Mn(SCN)2·4H2O (P21/c): theory against experiment

Volume. Measurements give 13.06 Å³/atom (diffraction). Calculations give 12.09 Å³/atom with r2SCAN+rVV10.